Formula, Space group, System, Theory, V/N [Å³ per atom], observed
C15 NaPt2, Fd-3m, at 2.5 GPa, DFT (PBEsol), 17.2, NaPt2 (Fd-3m) at ambient pressure: volume = 17.45 Å³/atom (diffraction)
BaZnSe₂, P3m1, pressurized to 1 GPa, PBEsol+D3, 30.2, -